1. SmSbTe [P4/nmm], (110) biaxial strain, ε = +2%: GGA-PBE mean atomic volume 31.3 Å³/atom
2. PdTe2, sheet, -1% biaxial strain in its plane: r²SCAN (remark: doubtful) directionally averaged hole effective mass (harmonic mean) 0.369 m0
3. CoRuSi₂ [P4/mmm]: GGA-PBEsol (remark: without LO-TO splitting) maximum zone-center phonon frequency (no LO-TO splitting) 469 1/cm
4. PtPbS₄ [P3̄m1], keeping the SnPtS₄ lattice: optB88-vdW (remark: without LO-TO splitting) maximum zone-center phonon frequency (no LO-TO splitting) 317 1/cm
5. Ge₃NbO₈ [P4̄m2]: SCAN computed energy gap 0.00 eV
6. ordered Si₀.₂₅Ge₁.₇₅Mo [Pm]: rev-vdW-DF2 formation energy -0.15 eV per atom
7. V₂TiHfO₈ [Pm], (001) biaxial strain, ε = -1%: GGA-PBEsol density of states within about 0.4 eV of the Fermi energy 0.223 states/eV per atom, spin polarization around the Fermi energy 76.28 %, maximum atom-resolved spin moment 1.020 μ_B
8. ordered Hf₀.₅Zr₀.₅O₂ [R3̄m], keeping the HfVO₄ lattice: GGA-PBEsol nearest-neighbor distance averaged over all atoms 2.093 Å, mean bond length between the Zr site and its 8 nearest neighbours 2.114 Å
9. NiPtCo₂Si₄ [Pm]: MACE-MPA-0 (machine-learned potential) Hill shear modulus 83.43 GPa, VRH-averaged elastic modulus E 217.4 GPa
10. strontium zirconium oxide (SrZrO₃) [Cmcm], (001) biaxial strain, ε = -0.75%: rigid-ion Morse (force field) mean atomic volume 13.9 Å³/atom [expt.: unstrained SrZrO3 (Pnma): volume = 13.79 Å³/atom (diffraction)]
11. InSc₄AlN₆ [C2/m]: r²SCAN density 5.027 g/cm^3, nearest-neighbor distance averaged over all atoms 2.172 Å, cell length a 5.496 Å, lattice constant b 9.429 Å, c-axis length 5.488 Å, β angle of the conventional unit cell 109.5 °
12. alpha-lithium gallium oxide [R3̄m]: WC me* 0.40 m0
13. ordered HfS₀.₅Se₁.₅, atomically thin sheet, +1.5% in-plane biaxial strain: SCAN E_vac − E_VBM 6.17 eV
14. Ta3V7Ge6 [P-62m], +4.5% biaxial strain in the (10-10) plane: optB86b-vdW density of states within about 0.4 eV of the Fermi energy 0.787 states/eV per atom
15. Pd₃PtGe₂Si₂ [Pm], under an applied pressure of 2 GPa: GGA-PBEsol mean atomic volume 15.1 Å³/atom
16. InBi₂SbS₆, atomically thin sheet: PBE+D4 me* 0.21 m0
17. Al3As2Sb [Cm]: r²SCAN computed energy gap 1.33 eV
18. Zn₂MgS₂Se [Imm2]: PET-MAD-S 1.6 (machine-learned potential) formation energy -1.16 eV per atom
19. Zr₂SiN₄ [I4̄2d]: PET-OMAD-S+D3(BJ) (machine-learned potential) elastic stiffness coefficient c44 110.9 GPa, VRH Poisson's ratio 0.311, polycrystalline longitudinal sound velocity 7.519 km/s, S-wave velocity of the polycrystalline material 3.940 km/s, Debye characteristic temperature from elastic data 569.9 K
20. Li4Au2InSn [R3m]: GGA-PBE density of states within about 0.2 eV of the Fermi energy 0.281 states/eV per atom
21. WNbS₃Te [P3m1]: PBE+D3(BJ) density of states within about 0.2 eV of the Fermi energy 0.467 states/eV per atom
22. ordered PtGe₀.₂₅Si₀.₇₅ [Cmc2₁]: PET-OMAD-S (machine-learned potential) formation energy -0.68 eV per atom
23. GeBi2Se2Te2 [Imm2]: GGA-PBEsol mean atomic volume 30.1 Å³/atom
24. NiPd₂AuSi₄ [Pm]: GGA-PBEsol density 8.344 g/cm^3, nearest-neighbor distance averaged over all atoms 2.385 Å, cell length a 8.104 Å, lattice constant b 3.512 Å, c-axis length 8.154 Å, β angle of the conventional unit cell 95.08 °